Compound, Space group, System, Functional, Volume [Å³ per atom], measured
LiPd₇, #225, -, PBEsol, 14.2, -
B1 AlN, -, -, r2SCAN, 8.3, AlN (P63mc): volume 10.43 Å³/atom (diffraction)
MgTiO3, C2/m, -, PBEsol, 10.4, MgTiO3 (R-3): volume 10.25 Å³/atom (diffraction)
B2 AuMg, Pm-3m, -, PET-MAD-S 1.6 (machine-learned potential), 17.6, volume 17.48 Å³/atom (diffraction)
δ′-NbN, P63/mmc, +1% biaxial strain in the (0001) plane, rSCAN, 11.0, unstrained NbN (P63/mmc): volume 10.55 Å³/atom (diffraction)
GaTaAs₂Br₂, #6, P = 1 GPa, PBE+D3(BJ), 22.3, -
chalcopyrite CuGaSe₂, -, +2% [110] uniaxial strain, CHGNet 0.3.0 (machine-learned potential), 22.6, "unstrained CuGaSe2 (I-42d): volume 21.76 Å³/atom (293 K, diffraction)"
NiCuAl₃, #156, P = 10 GPa, PBEsol, 13.1, -
PtCoSi2, Pmc21, +2.4% uniaxial strain along [100], LDA, 12.9, -
ordered Na₀.₅Li₀.₅AgIn₂S₄, #5, (001)-plane biaxial strain: +3%, PBEsol, 24.9, -
K₄CuCrS₄, #23, (001)-plane biaxial strain: -1%, LDA, 23.5, -
TiSn₃S₄Se₄, #12, +1.2% [001] uniaxial strain, PET-OMat-S (machine-learned potential), 25.3, -
ordered Hf₀.₁₂₅Ti₀.₈₇₅Si, #8, -1.6% [010] uniaxial strain, r2SCAN, 15.0, -
HfZrTi2S8, P422, -, PBEsol, 18.9, -
Ba₂CaTi₃O₉, #65, -, MACE-MPA-0+D3(BJ) (machine-learned potential), 12.4, -
Li4PbN2, I41/amd, -, MACE-MPA-0 (machine-learned potential), 13.7, -